crystal  space group  theory  remark  atomic volume [Å³/atom]  measured
Sn3Zn2Cd2GeO12  R3  MACE-MPA-0 (machine-learned potential)  -  12  -
In2SeS  Cm  PBE+D3(BJ)  -  28  -
Al4GaInN6  Cm  PBEsol  -  11  -
olivine LiFeAsO4  Pnma  PBE  not the ground state  11  -
ilmenite-type TiNiO3  -  rigid-ion Morse (force field)  not the ground state  10  volume 10.11 Å³/atom (diffraction)
BiS2  C2/m  PBEsol  -  23  -
NaBO2  P21/c  SevenNet-l3i5 (machine-learned potential)  -  14  NaBO2 (R-3c): volume 11.08 Å³/atom (diffraction)
MoTa3  Fm-3m  PET-MAD-S 1.6 (machine-learned potential)  -  17  -
Zn3MgTe4  I-42m  PBE  -  31  -
GeSb2Se2Te2  R3m  rVV10  -  30  -
Rb2CaSnCl5Br  Amm2  PBEsol  -  33  -
beta-NbNO  -  SevenNet-l3i5 (machine-learned potential)  -  11  volume 10.65 Å³/atom (diffraction)
Nb4C3N  Pm-3m  PBEsol  -  11  -
Mg14SiGeN12  I222  PBE  -  12  -
TaYSe3S3  Pm  PBE+D3(BJ)  -  21  -
Ga2Sc2Mg  P4/mbm  PBEsol  -  19  volume 20.07 Å³/atom (293 K, diffraction)